Simulation summary

* tetragonal cupric oxide (#131), +1.5% shear, axes [110] and [001]: DFT (PBEsol) softest optical mode frequency at q = 0 (negative if unstable) 169.5 1/cm
* hexagonal NaZn$_2$ (#191): PET-OMAD-S (machine-learned potential) softest optical mode frequency at q = 0 (negative if unstable) 65.54 1/cm
* trigonal GaAlNP (#156): PET-OMat-S (machine-learned potential) softest optical mode frequency at q = 0 (negative if unstable) 110.1 1/cm
* tetragonal niobium phosphide (#109), -1% biaxial strain parallel to (001): DFT (PBEsol) softest optical mode frequency at q = 0 (negative if unstable) 186.7 1/cm
* orthorhombic phosphorus (#64), +1% biaxial strain parallel to (010): PBE+D3(BJ) softest optical mode frequency at q = 0 (negative if unstable) 93.05 1/cm
* trigonal MgZn$_3$S$_2$Se$_2$ (#156): DFT (r2SCAN) softest optical mode frequency at q = 0 (negative if unstable) 45.84 1/cm
* Ruddlesden-Popper barium orthostannate, -1.2% biaxial strain parallel to (001): rigid-ion Morse (force field) softest optical mode frequency at q = 0 (negative if unstable) 88.05 1/cm
* α-quartz GeO2 (P3221): DFT (PBEsol) softest optical mode frequency at q = 0 (negative if unstable) 120.4 1/cm, average high-frequency dielectric constant 3.176, n$_∞$ (orientational average) 1.782 [expt.: refractive index 1.735 (quartz); GeO2 (P42/mnm): electronic permittivity 4.1 (in the basal plane)]